crystal  symmetry  system  observed  functional  remark  mean atomic volume [Å³/atom]
AlAs2BiGa2  P3m1, No. 156  -  -  PET-OMAD-S (machine-learned potential)  -  25.5
Cd5Mg2STe6  Cm, No. 8  -  -  r²SCAN  -  33.1
Mg2O3Se2Zn3  P1, No. 1  -  -  r²SCAN  -  15.7
ordered RuNi3Si1.5Ge0.5  Pm, No. 6  -  -  PBEsol  -  11.6
Cd2MgS6Zn3  P3m1, No. 156  (11-20) biaxial strain, ε = +1%  -  HSE06  -  22.4
sulfur dioxide (SO2)  Aea2, No. 41  uniaxially strained by +1.6% along [100]  unstrained SO2 (Aea2): volume 18.45 Å³/atom (143 K, diffraction)  rev-vdW-DF2  doubtful: two programs disagree under rev-vdW-DF2  17.4
Mg2MnSe3  Imm2, No. 44  -  -  PET-OMat-S (machine-learned potential)  -  26.5
chalcopyrite ZnSnAs2  I-42d  +0.8% uniaxial strain along [110]  unstrained ZnSnAs2 (I-42d): volume 25.04 Å³/atom (diffraction)  PET-OMAD-S (machine-learned potential)  -  25.1
Cd5Sc4Ti  P4/mmm, No. 123  -  -  TM  -  20.8
ordered Ba0.5Ca0.5TiO3  Amm2, No. 38  -  -  rigid-ion Morse (force field)  doubtful  12.1
AlIrO4  I4_1md, No. 109  uniaxially strained by +1% along [110]  -  PBEsol  -  9.8
gamma-nickel orthosilicate  -  20 GPa  Ni2SiO4 (Fd-3m) at ambient pressure: volume 9.30 Å³/atom (296 K, diffraction)  PBEsol  -  8.5